{"formula": "ScGa4Al3N8", "sg": "Pm", "case": "-3% [100] uniaxial strain, lateral dimensions fixed", "xc": "PBEsol", "calculated minimum direct band gap [eV]": 2.734}
{"formula": "BaPCl", "sg": "Cc", "case": "-2% biaxial strain in the (001) plane", "xc": "HSE06@PBE", "calculated minimum direct band gap [eV]": 1.722}
{"formula": "orthorhombic germanium monoselenide", "xc": "GW (G₀W₀@PBE)", "calculated minimum direct band gap [eV]": 1.267, "experimental value": "smallest direct gap 1.15 eV (single crystal, room-temperature absorption)"}
{"formula": "hafnium disulphide", "sg": "P-3m1", "case": "at the lattice parameters of HfSe2", "xc": "SCAN", "calculated minimum direct band gap [eV]": 2.235}